First-principles data

| compound | symmetry | theory | remark | result | expt. |
|---|---|---|---|---|---|
| Li3Cl2Br | #156 | DFT (LDA) | - | average high-frequency dielectric constant 2.628 | - |
| ordered In0.5Al0.5N | #156 | DFT-r2SCAN | - | average high-frequency dielectric constant 5.612; long-wavelength index of refraction (isotropic average) 2.369 | - |
| Al3SbP2 | Cc | DFT-PBE | doubtful | average high-frequency dielectric constant 9.721; long-wavelength index of refraction (isotropic average) 3.118 | - |
| Cs2TeBr3Cl3 | #42 | DFT-PBEsol | - | average high-frequency dielectric constant 3.786; long-wavelength index of refraction (isotropic average) 1.946 | - |
| zinc metagermanate (ZnGeO3) | #12 | DFT-PBEsol | - | average high-frequency dielectric constant 4.392; long-wavelength index of refraction (isotropic average) 2.096 | - |
| ordered Na2Se0.75S0.25 | #221 | DFT-PBEsol | - | average high-frequency dielectric constant 3.868; long-wavelength index of refraction (isotropic average) 1.967; birefringence (ne − no) 0.000 | - |
| InScGeSiO7 | #1 | DFT-PBEsol | - | average high-frequency dielectric constant 3.708; long-wavelength index of refraction (isotropic average) 1.925 | - |
| TiGeSi2N4O2 | P1 | DFT-PBE | - | average high-frequency dielectric constant 4.249; long-wavelength index of refraction (isotropic average) 2.061 | - |
| caesium lead chloride (CsPbCl3) | #160 | DFT-PBEsol | - | average high-frequency dielectric constant 4.052; long-wavelength index of refraction (isotropic average) 2.013 | - |
| sodium tetrafluoroscandate (NaScF4) | #166 | DFT-PBE | - | average high-frequency dielectric constant 2.373; long-wavelength index of refraction (isotropic average) 1.541; birefringence (ne − no) -0.003 | NaScF4 (hexagonal): refractive index 1.431 (at 589 nm, in the basal plane) |
| zinc gallium oxide spinel | - | DFT-PBEsol | - | average high-frequency dielectric constant 4.195; long-wavelength index of refraction (isotropic average) 2.048; birefringence (ne − no) 0.000 | electronic permittivity 3.78 (single crystal, infrared ellipsometry), refractive index 1.936 (spinel, single crystal, at 800 nm, ellipsometry) |
| ordered Mg0.5Zn0.5GeO3 | #146 | DFT-PBE | - | average high-frequency dielectric constant 4.048 | - |
| SrInAs (strontium indium arsenide) | #156 | DFT-PBEsol | doubtful | average high-frequency dielectric constant 14.99 | - |
| ordered Zr0.5Ti0.5O2 | #11 | DFT-PBEsol | - | average high-frequency dielectric constant 6.122; long-wavelength index of refraction (isotropic average) 2.474 | Zr0.5Ti0.5O2 (Pbcn): refractive index 2.2 (film, at 500 nm) |
| K4BePAs | R3m | RPBE+D3 | doubtful | average high-frequency dielectric constant 4.352; long-wavelength index of refraction (isotropic average) 2.086 | - |
| Mo2WS6 (molybdenum tungsten sulfide) | #8 | PBE+D3(BJ) | doubtful | average high-frequency dielectric constant 12.63; long-wavelength index of refraction (isotropic average) 3.554 | - |
| ScIn2Al3N6 (scandium indium aluminum nitride) | #8 | DFT-PBE | - | average high-frequency dielectric constant 5.984; long-wavelength index of refraction (isotropic average) 2.446 | - |
| Rb2ClF | #123 | DFT-PBEsol | - | average high-frequency dielectric constant 2.238; long-wavelength index of refraction (isotropic average) 1.496; birefringence (ne − no) -0.006 | - |
| ordered Sr3Al0.5Ga0.5N3 | #174 | DFT-PBE | doubtful | average high-frequency dielectric constant 6.809; long-wavelength index of refraction (isotropic average) 2.609 | - |
| RbO | Immm | DFT-PBEsol | - | average high-frequency dielectric constant 2.772; long-wavelength index of refraction (isotropic average) 1.665 | - |
| B1 barium monosulfide | - | DFT-PBE | - | average high-frequency dielectric constant 4.808; long-wavelength index of refraction (isotropic average) 2.193; birefringence (ne − no) 0.000 | electronic permittivity 4.64 (rock-salt), refractive index 2.15 (at 589 nm) |
| AgCuAl2O4 (silver copper aluminum oxide) | #187 | PBE+D4 | - | average high-frequency dielectric constant 5.672 | - |
| cubic BAs | F-43m | DFT (LDA) | - | average high-frequency dielectric constant 9.856; long-wavelength index of refraction (isotropic average) 3.139; birefringence (ne − no) 0.000 | refractive index 3.04 (zincblende, at 908 nm) |
| CsAg2I3 (cesium silver iodide) | #63 | DFT-PBEsol | - | average high-frequency dielectric constant 4.316; long-wavelength index of refraction (isotropic average) 2.078 | - |
| ordered Hf0.75Ti0.25O2 | #215 | DFT-PBE | - | average high-frequency dielectric constant 5.460 | - |
| Ge2N2O | #44 | DFT-PBE | - | average high-frequency dielectric constant 4.191; long-wavelength index of refraction (isotropic average) 2.047 | Ge2N2O (phase not stated): refractive index 1.8 (film, GeO2 layer nitrided by long ammonia anneal) |
| rock-salt sodium iodide | - | DFT-r2SCAN | - | average high-frequency dielectric constant 3.161; long-wavelength index of refraction (isotropic average) 1.778; birefringence (ne − no) 0.000 | electronic permittivity 2.93 (square of refractive index), refractive index 1.85 (single crystal) |
| ordered LiTa0.5Nb0.5O3 | #146 | DFT (LDA) | - | average high-frequency dielectric constant 5.463; long-wavelength index of refraction (isotropic average) 2.337; birefringence (ne − no) 0.021 | - |
| willemite-II trisilicon tetranitride | - | DFT-PBE | - | average high-frequency dielectric constant 4.696; long-wavelength index of refraction (isotropic average) 2.167; birefringence (ne − no) 0.000 | Si3N4 (amorphous): electronic permittivity 4.2, refractive index 2 (at 1060 nm, 298 K) |
| Sr3LiAsO6 | #167 | DFT-PBEsol | - | average high-frequency dielectric constant 3.811; long-wavelength index of refraction (isotropic average) 1.952; birefringence (ne − no) -0.037 | - |
| lanthanum scandium oxide (LaScO3) | #167 | DFT-PBEsol | - | average high-frequency dielectric constant 5.120 | - |
| germanium(IV) oxide (GeO2) | #1 | DFT-PBEsol | - | average high-frequency dielectric constant 2.436; long-wavelength index of refraction (isotropic average) 1.561 | GeO2 (P42/mnm): electronic permittivity 4.1 (in the basal plane); GeO2 (amorphous): refractive index 1.6 (glass) |